Within HSE06 hybrid DFT, a sheet of MoS2 is found to have a calculated bandgap of 2.44 eV.
Within PBE+D3(BJ), a sheet of Bi3S3SbTe3 (Pm) (1 layer) is found to have a formation energy of -0.25 eV atom⁻¹.
Within HSE06 hybrid DFT, the (11-20) face of CuPt-ordered InP0.5As0.5 (8.5 Å film) is found to have a CBM depth below vacuum of 3.67 eV.
Within revPBE+SOC, Pt2Si3 (P63/mmc) is found to have a density of states N(E) averaged over approximately E_F ± 0.2 eV of 0.312 states/eV per atom.
CrNa2O4 (Cmcm) was studied in LDA+U (remark: doubtful), where its electron effective mass equals 3.39 m_e.
Within DFT (PBE), the (010) face of AsMoP (Cmc21) (5.8 Å film) is found to have an average nearest-neighbor distance ⟨d_NN⟩ of 2.425 Å, a separation of the film's two opposite outermost atomic planes of 4.817 Å and a minimum interatomic distance of 2.407 Å.
Within DFT (PBEsol), ZrTi2NbN4 (R3m) is found to have a bulk modulus of 297 GPa.
Cu substituting for Au in TiAu4 (C2/m) (1 in 24) was studied in DFT (PBEsol) (remark: doubtful), where its density of states N(E) averaged over approximately E_F ± 0.4 eV equals 0.483 states/eV per atom.
Within DFT (PBE), the (001) face of LuO4Ta (P2/c) (5.2 Å film) is found to have a CBM depth below vacuum of 3.44 eV.
A sheet of BiS3Sb was studied in HSE06@PBE, where its CBM depth below vacuum equals 5.10 eV.
Within DFT (PBEsol), O3W (Pm-3m) is found to have a cell parameter a of 3.799 Å. Measurements on it find a = 3.772 Å (powder).
Within r2SCAN+D3(BJ), a neutral O interstitial (O_{i}) in hexagonal CdTe (36-atom cell, Te-rich) (remark: doubtful: it includes the strain energy of another functional's geometry) is found to have a defect formation enthalpy ΔH_f of -0.25 eV.